Calculated properties

According to DFT-LDA, Ti₂ZrN₃ in Immm (-0.5% (001) biaxial strain) has a density of states within about 0.2 eV of the Fermi level of 0.419 states/eV per atom.

At the r2SCAN meta-GGA level, Co₃Ti₃GeSi₂ in P-6 shows a density of states within about 0.2 eV of the Fermi level of 0.684 states/eV per atom.

At the SevenNet-0 (machine-learned potential) level, GeSSe in Cc (remark: doubtful: it relaxed to a cell whose proportions differ from the given one's by over 8%) shows a volume of 27.4 Å³/atom.

According to PET-OMat-S (machine-learned potential), Hf6GaSn in P-6m2 has an elastic constant C11 of 69.95 GPa, an elastic constant C12 of 169.5 GPa, an elastic constant C13 of 79.07 GPa, an elastic constant C33 of 168.7 GPa and an elastic constant C44 of 52.27 GPa.

According to DFT (PBE), LaB₆ in Pm-3m (+3% (001) biaxial strain) has a theoretical band gap of 0.00 eV.

At the DFT-LDA level, VTi₂S₄Se₂ in P3m1 (-1% (0001) biaxial strain) shows a theoretical band gap of 0.00 eV.

At the GFN1-xTB (tight binding) level, a two-dimensional crystal of ZrSSe (+1% in-plane biaxial strain) shows an energy relative to the unstrained cell of 1.692 meV/atom and a mean in-plane stress, positive in tension of 0.626 N/m.

According to DFT (PBE), Y₃KS₃TeSe in P-6 (lattice parameters set to AgY₃S₃TeSe values) has a theoretical band gap of 1.50 eV.

According to r2SCAN+D4, B4 MgO ([1-100], [0001] shear strain component = +3.6%) (remark: without LO-TO splitting) has a highest zone-center phonon of 544 cm-1. As measured, unstrained MgO (rocksalt, Fm-3m) has a highest zone-centre phonon of 396 cm⁻¹ (single crystal, 300 K, infrared spectroscopic ellipsometry).

According to r2SCAN meta-GGA, AlB2-type TiB2 in P6/mmm has a density of states within about 0.2 eV of the Fermi level of 0.135 states/eV per atom.

According to DFT (PBEsol), TiSiO₄ in Cmmm (remark: doubtful) has a static dielectric constant of 103.2. As measured, Ti0.5Si0.5O2 (alloy) has a static permittivity of 23 (sol-gel film calcined at 600 C, 0.5 kHz to 13 MHz, approximate).

At the DFT (PBE) level, ordered In₁.₅Al₀.₅O₃ in R3 (remark: doubtful) shows a hole mass (harmonic mean over directions) of 1.721 m_e.

According to DFT (PBEsol), ReVTa in Imma has a density of states within about 0.2 eV of the Fermi level of 0.889 states/eV per atom.

At the PET-OMat-S (machine-learned potential) level, Ti4CN3 in Pm-3m shows a volume of 9.7 Å³/atom.

At the DFT (PBEsol) level, ordered Al₀.₅Ga₀.₅N in P3m1 (remark: without LO-TO splitting) shows a highest zone-center phonon of 700 cm-1.

At the DFT-LDA level, W in Im-3m shows a bulk modulus of 337 GPa. In experiments on it, the bulk modulus is 310 GPa (soft).